| Formula | Symmetry | System | Method | Remark | Result | experimental value |
|---|---|---|---|---|---|---|
| Ba4As2O | I4mm | - | r2SCAN+rVV10 | - | volume 32.5 Å³/atom | - |
| Ga5Zn6Y3 | Immm | - | a learned potential, at 300 K with vibrations, on a structure that the potential relaxed and DFT didn't | - | volume at 300 K with vibrations by a learned potential 18.19 Å³ per atom | - |
| NaBa2AuO4 | P4/mmm | - | r²SCAN | - | bulk modulus 85 GPa | - |
| Pd5Tl2Te2Se4 | C2/m | - | r²SCAN | - | formation energy -0.38 eV/atom | - |
| MgLi4Si2 | R3m | - | r²SCAN | - | density 1.67 g/cm³; energy above competing phases 87 meV/atom; cohesive energy 2.67 eV/atom; states at Fermi level 0.23 per eV per atom | - |
| Hg3GeF6 | R-3m | - | r²SCAN | - | volume 20.1 Å³/atom | - |
| SnCaS2 | Pm | - | r2SCAN+rVV10 | - | density 3.91 g/cm³; energy above competing phases 47 meV/atom; cohesive energy 4.41 eV/atom; states at Fermi level 0.00 per eV per atom | - |
| lithium hexafluorosilicate (Li2SiF6) | P-3m1 | - | r²SCAN | without LO-TO splitting | highest zone-center phonon frequency 742 cm-1 | - |
| AlBaRbF6 | F-43m | - | r²SCAN | - | net magnetic moment 0.00 μB/atom | - |
| W2Tc2Al11 | P-1 | - | r²SCAN | - | root-mean-square Fermi velocity 3.97 10⁵ m/s | - |
| CrB-type zirconium monosilicide | - | - | BEEF-vdW | - | density 5.61 g/cm³; states at Fermi level 0.25 per eV per atom | ZrSi (B27 orthorhombic, Pnma): density 5.56 g/cm³ |
| AgP8I | P-1 | - | r²SCAN | - | hole mass in the heaviest direction 29.25 mₑ; holes' distance to the next band at their edge 0.20 eV; electrons' least distance to the next band, among the states near their edge 0.23 eV; holes' least distance to the next band, among the states near their edge 0.00 eV; distance from the electrons' edge to the other spin's 0.00 eV; distance from the holes' edge to the other spin's 0.00 eV | - |
| Li5SbO5 | C2/m | - | r²SCAN | - | mean electron effective mass 0.56 m_e | - |
| AsSeI | P2_1/c | - | r2SCAN+rVV10 | - | mean electron effective mass 0.62 m_e | - |
| SrLi2SiS4 | I-42m | - | r2SCAN, for one domain at 0 K | - | size of the longitudinal piezoelectric coefficient d along c 0.0 pC/N | - |
| V3TaH4 | C2/m | - | GGA-PBEsol | - | formation energy -0.25 eV/atom | - |
| half-Heusler MgPtSb | F-43m | - | r2SCAN+rVV10, for the best-conducting or the mean polarisation | - | energy of the lowest plasmon for the best-conducting or the mean polarisation 2.16 eV | - |
| rhombohedral KIO3 | R3m | - | G0W0 with spin-orbit coupling | - | calculated band gap 4.16 eV | KIO3 (P1): optical gap 4.02 eV (single crystal, 298 K, optical absorption edge) |
| SnSr2SiO6 | Fm-3m | - | r²SCAN | - | net magnetic moment 0.00 μB/atom | - |
| Zr4Rb3Se8 | R3m | - | r2SCAN+rVV10, from the Fermi surface | - | mean plasma frequency 3.01 eV | - |
| Cs4N9Br | Im-3 | - | HSE | - | calculated band gap 5.03 eV | - |
| CdNaCsSe2 | I-4m2 | - | r2SCAN+rVV10 | - | formation energy -1.16 eV/atom | - |
| Zr2NaS3Cl3 | P31m | - | GW (G0W0@r2SCAN) | - | calculated band gap 4.31 eV | - |
| B2 sodium chloride | Pm-3m | - | r²SCAN | - | static dielectric constant 15.3 | NaCl (Fm-3m): static permittivity 5.62 (293 K, at 2 MHz) |
| Li4BN5 | R-3m | temperature: 300 | Boltzmann equation in PET-MAD (on a structure that the potential relaxed and DFT didn't) | - | mean lattice thermal conductivity at 300 K by the Boltzmann equation in a learned potential 3.90 W/(m K); mean lattice thermal conductivity with one isotope of each element at 300 K by the Boltzmann equation in a learned potential 3.90 W/(m K); mean width of the phonons, as a share of their frequency, at 300 K by the Boltzmann equation in a learned potential 6.0 %; free path beyond which half of the heat is carried at 300 K by the Boltzmann equation in a learned potential 7.2 nm | - |
| bismuth bromide (BiBr3) | P2_1/c | - | HSE06+D3 | - | volume 30.0 Å³/atom | volume 33.01 Å³/atom (diffraction) |
| TiPbBa2O6 | Fm-3m | - | r²SCAN | - | net magnetic moment 0.00 μB/atom | - |
| Mg2AsBr | I-42d | - | the Wannier-Mott model (on r2SCAN's masses and permittivity) | - | radius of the exciton by the Wannier-Mott model 15.4 Å; binding energy of the exciton by the Wannier-Mott model 0.097 eV | - |
| bismuth chloride (BiCl3) | P-3 | - | a learned potential, harmonic, on a structure that the potential relaxed and DFT didn't | - | lowest optical phonon at Γ (negative if imaginary) by a learned potential 57 cm⁻¹; highest phonon at Γ without the LO shift by a learned potential 302 cm⁻¹; lowest phonon among the waves that double the cell (negative if imaginary) by a learned potential 20 cm⁻¹; most imaginary phonon (negative, or 0 if there is none) by a learned potential 0 cm⁻¹; top of the phonon spectrum by a learned potential 322 cm⁻¹; mean phonon frequency by a learned potential 147 cm⁻¹ | - |
| GaCuLi | P6_3/mmc | wavelength: 250, thickness: 10 | PBEsol, for the best-conducting or the mean polarisation | - | energy of the lowest plasmon for the best-conducting or the mean polarisation 13.39 eV | - |
| ZrOSCl6 | P-1 | - | r2SCAN+rVV10 | - | volume 25.4 Å³/atom | - |
| TaHfYO6 | P2_1/c | - | a calculation of effective masses (r2SCAN on HSE06's structure, without spin-orbit coupling) | - | hole mass in the lightest direction 3.50 mₑ; hole mass in the heaviest direction 14.38 mₑ; holes' distance to the next band at their edge 0.03 eV; electrons' least distance to the next band, among the states near their edge 0.00 eV; holes' least distance to the next band, among the states near their edge 0.00 eV; distance from the electrons' edge to the other spin's 0.00 eV | - |